Calculated properties

When TaV2WSi4 in Pmmm, #47 (external pressure of 4 GPa) is calculated with PW91, the computed energy gap is 0.00 eV. When PtPd3CuAl3 in P4mm, #99 (-2.4% equibiaxial strain in (100)) is calculated with DFT (PBE), the computed energy gap is 0.00 eV. When a sheet of Hf4Se3S5 is calculated with HSE06@PBE, the computed energy gap is 1.52 eV. When Pb2SnHfO6 in P4/mmm, #123 is calculated with PBE0, the computed energy gap is 4.32 eV. We ran HSE06@PBE on zinc-blende GaAs in F-43m and found that its computed energy gap is 1.23 eV. When it is measured, the band gap is 1.43 eV (bulk). When InAlGaAs3 in Cm, #8 is calculated with r²SCAN+D3(BJ), the computed energy gap is 0.73 eV. When Al4PAs3 in Pmm2, #25 (+1% equibiaxial strain in (001)) is calculated with GW (G₀W₀@PBE), the computed energy gap is 1.93 eV. When MnFeGaAs in P2_1, #4 (+1.5% equibiaxial strain in (010)) is calculated with DFT (PBEsol), the computed energy gap is 0.00 eV. When Mg2Cu3Ag in R-3m is calculated with DFT (PBE), the computed energy gap is 0.00 eV. When ZrRu3C in Pm-3m, #221 (external pressure of 6 GPa) is calculated with DFT (PBEsol), the computed energy gap is 0.00 eV. When LaBiAl2O6 in P4/nbm is calculated with HSE06@PBE, the computed energy gap is 4.16 eV. When 4H-SnS2 in P6_3mc, #186 is calculated with SCAN, the computed energy gap is 1.33 eV. When SnS2 (P63mc) is measured, the band gap is 2.22 eV (4-layer polytype, optical absorption). When VNbN2 in P6_3/mmc, #194 (constrained to the VMoN2 lattice) is calculated with DFT (PBE), the computed energy gap is 0.00 eV. When H2O in P42nm is calculated with HSE06@PBE, the computed energy gap is 7.66 eV. Experiment gives H2O (ice, P63/mmc) an optical gap of 7.4 eV (ultraviolet absorption edge). When PdPt3Ge2Si2 in Pm (+1.2% biaxial strain in the (001) plane) is calculated with DFT (PBE), the computed energy gap is 0.00 eV. When GeSiO4 in P6_3, #173 is calculated with GW (G₀W₀@PBE), the computed energy gap is 7.41 eV. When HfSnS4 in I2_12_12_1, #24 is calculated with hybrid DFT (HSE06), the computed energy gap is 1.41 eV. We ran DFT (PBE) on Pt2BeSi in Fm-3m, #225 and found that its computed energy gap is 0.00 eV. When chernovite-(Y) (YAsO4) (uniaxially strained by +1.6% along [100]) is calculated with PBE0@PBE, the computed energy gap is 6.36 eV. We ran hybrid DFT (HSE06) on a sheet of Pb2SSe and found that its computed energy gap is 1.81 eV. We ran WC on Ru3Si2 in P-6m2, #187 and found that its computed energy gap is 0.00 eV. We ran PBE+D3(BJ) on TiMoSe2O2 in P-6m2 and found that its computed energy gap is 0.00 eV. When a sheet of BiSbSe3 is calculated with DFT (PBEsol), the computed energy gap is 0.61 eV. When a sheet of ZnCdP2S6 is calculated with DFT (PBEsol), the computed energy gap is 1.97 eV.